Compound & Space group & Case & Functional & Remark & Result & measured \\
\hline
BAs & P63/mmc & no spin & r2SCAN+rVV10 & - & calculated direct gap Eg^dir 0.92 eV & BAs (zinc blende, F-43m): smallest direct gap 4.12 eV (300 K, spectroscopic ellipsometry) \\
AlGe₄NbRb₁₂S₁₈ & Cm & - & r2SCAN+rVV10 & - & density 3.07 g cm⁻³; cohesive energy Ec 3.77 eV/atom & - \\
Mn3TaN4 & P-43m & - & r2SCAN & - & shear modulus 54 GPa; elastic modulus 142 GPa & - \\
CuFe₂S₂Se₂Tl & Ccc2 & - & HSE06 & - & calculated bandgap 1.8 eV & - \\
HfMnSn2 & P-3m1 & - & r2SCAN & - & maximum local magnetic moment 3.63 μ_B; volume magnetization μ0M 0.39 T; abs(P(EF)) 21 %; energy by which FM order is favored over the best competing order 13 meV per magnetic atom & - \\
MgTa2N4 & Cmcm & - & r2SCAN & - & cell volume per atom 11 Å³ per atom & - \\
Se₃Sn & P2₁/m & - & r2SCAN+rVV10 & - & formation energy 0.0 eV/atom & - \\
Cu₃SiTe & R3̄m & - & r2SCAN+rVV10 & - & formation energy 0.0 eV/atom & - \\
tetragonal caesium azide & I4/mcm & - & r2SCAN & - & percentage of the positive CTE contribution offset by negative-Grüneisen modes at 300 K (r2SCAN) 2 %; lowest linear thermal expansion coefficient in any direction at 300 K (r2SCAN) 37.3 ppm/K; largest principal thermal expansion coefficient at 300 K calculated with r2SCAN 51.3 ppm/K & - \\
AcCoO₃ & C2/c & - & r2SCAN+U & - & cell volume per atom 12 Å³ per atom & - \\
Ir₅Os₂Re₂Ru₃ & Amm2 & - & derived from the RPA on the volume (on r2SCAN's orbitals) & - & RPA mass density 19.81 g cm⁻³ & - \\
CuMgNiCoSe4 & P-6m2 & - & r2SCAN+rVV10 & - & density 6.07 g cm⁻³; decomposition energy (negative if stable) 111 meV atom⁻¹; cohesive energy Ec 3.84 eV/atom; N(EF) 0.37 per eV per atom & - \\
MgZr2SnO6 & P21/c & - & r2SCAN+rVV10 & - & density 5.53 g cm⁻³; decomposition energy (negative if stable) 73 meV atom⁻¹; cohesive energy Ec 6.54 eV/atom & - \\
ReN & Pm-3m & - & r2SCAN & with spin-orbit coupling & decomposition energy (negative if stable) 40 meV atom⁻¹ & - \\
AgCrO₄V & Pma2 & - & r2SCAN+U & - & formation energy -2.0 eV/atom & - \\
MnFeN2 & P-4m2 & - & r2SCAN & - & density 5.34 g cm⁻³; decomposition energy (negative if stable) 52 meV atom⁻¹; cohesive energy Ec 4.68 eV/atom; N(EF) 0.36 per eV per atom & - \\
Cr₅CuS₈ & I4̄m2 & - & r2SCAN & - & density 3.91 g cm⁻³; decomposition energy (negative if stable) 15 meV atom⁻¹; cohesive energy Ec 4.17 eV/atom; N(EF) 0.29 per eV per atom & - \\
CoSnSi2 & P21/m & - & r2SCAN & - & formation energy -0.2 eV/atom & - \\
Y2Fe2Pd & I4/mmm & - & a learned potential, on a structure that the potential relaxed and DFT didn't & - & MLIP-relaxed volume (no DFT relaxation) 19.66 Å³ per atom; formation energy from a machine-learning potential on its own relaxed structure without DFT relaxation -0.128 eV/atom; MLIP energy above competing phases (MLIP-relaxed structure, no DFT relaxation) 274 meV atom⁻¹ & - \\
Nb4C3N & P63/mmc & - & r2SCAN & - & magnetic moment per atom 0.0 Bohr magnetons per atom & - \\
AuInMoS4 & P2 & - & r2SCAN+rVV10 & - & density 5.38 g cm⁻³; decomposition energy (negative if stable) 81 meV atom⁻¹; cohesive energy Ec 4.17 eV/atom & - \\
LiN₂Sb & R3̄m & - & HSE06 & - & calculated direct gap Eg^dir 3.72 eV & - \\
B₂GeNi₅O₁₀ & C2/c & - & r2SCAN+U & - & density 5.46 g cm⁻³; decomposition energy (negative if stable) 42 meV atom⁻¹ & - \\
B₆Be₂Nb₃Ti & P6/mmm & - & r2SCAN & - & B0 256 GPa & - \\
Ni2CrO5 & I41/amd & - & r2SCAN+U & - & cell volume per atom 12 Å³ per atom & - \\
CaCu3Re4O12 & Im-3 & - & r2SCAN+U & - & B0 237 GPa & - \\
Co3NiAlSi3 & P1 & (121) surface, no spin & r2SCAN & - & surface energy σ 2.3 J/m^2 & - \\
(011̄8)-oriented As₂Se₂Te surface & R3̄m & - & r2SCAN+D4 & - & surface energy σ 0.3 J/m^2 & - \\
MgNb₂S₆Ta & P6₃22 & without spin polarization & r2SCAN+rVV10 & - & formation energy -1.4 eV/atom & - \\
Sb₂Se₃ (antimony(III) selenide) & C2/m & - & r2SCAN+rVV10 & - & cell volume per atom 28 Å³ per atom & Sb2Se3 (Pnma): volume 26.92 Å³/atom (diffraction) \\
YCu5S4 & P-1 & - & r2SCAN+rVV10 & - & calculated bandgap 1.3 eV & - \\
perovskite yttrium orthoscandate & - & - & r2SCAN & - & calculated bandgap 5.1 eV & YScO3 (amorphous): band gap 6.0 eV (film) \\